Simulation summary

We ran PBEsol on the (001) surface of LaPdGe2 [Cmcm] (4.4 Å film) and found that its calculated band gap is 0.00 eV.

We ran PBEsol on the (11-20) surface of TlCdAsBr6 [P312] (3.5 Å film) and found that its calculated band gap is 2.19 eV.

We ran PBEsol on the (001) facet of TaV2Si6 [C222, orthorhombic] (film thickness 6.4 Å) and found that its calculated band gap is 0.00 eV.

We ran LDA on the (100) surface of Pb2HgS3 [C2/m] (12.0 Å film) and found that its calculated band gap is 1.03 eV.

When the (110) surface of NbMo2Pt [Ama2] (6.1 Å film) is calculated with r²SCAN, the calculated band gap is 0.00 eV.

When the (100) surface of La2AgCu [Pmn21] (7.0 Å film) is calculated with PBEsol, the calculated band gap is 0.00 eV.

When MgSnO3 [R3c, rhombohedral] is calculated with r²SCAN, the calculated band gap is 3.17 eV. When MgSnO3 (phase not stated) is measured, the optical gap is 3.38 eV (film, direct allowed, spray-deposited from 1:1 Mg:Sn solution, annealed at 500 C, Tauc plot).

We ran HISS on Ba5AgZn4 [P4/mmm, tetragonal] and found that its calculated band gap is 0.00 eV.

When Au6In3Sb2 [P21/c] is calculated with LDA, the calculated band gap is 0.00 eV.

When the (10-10) facet of Na3Ba3PBi2 [P-62m, hexagonal] (film thickness 7.2 Å) is calculated with HSE06, the calculated band gap is 0.45 eV.

We ran HSE06+D3(BJ) on CaMn2O8 [P-3m1, trigonal] and found that its calculated band gap is 2.84 eV.

When the (110) facet of In2AlAs3 [C222_1, orthorhombic] (film thickness 11.3 Å) is calculated with r²SCAN, the calculated band gap is 1.06 eV.

When Ir5Pt [P4/mmm, tetragonal] is calculated with r²SCAN, the calculated band gap is 0.00 eV.

We ran mBJ on Al3GaSb2As2 [Amm2, orthorhombic] and found that its calculated band gap is 1.17 eV.

We ran HSE06 on the (100) facet of YInO3 [Pnma, orthorhombic] (film thickness 11.6 Å) and found that its calculated band gap is 3.45 eV. As measured, bulk YInO3 (P63cm) has a band gap of 3.8 eV (powder, diffuse reflectance edge).

We ran HSE12s on Co2NiCu [R3m] and found that its calculated band gap is 0.00 eV.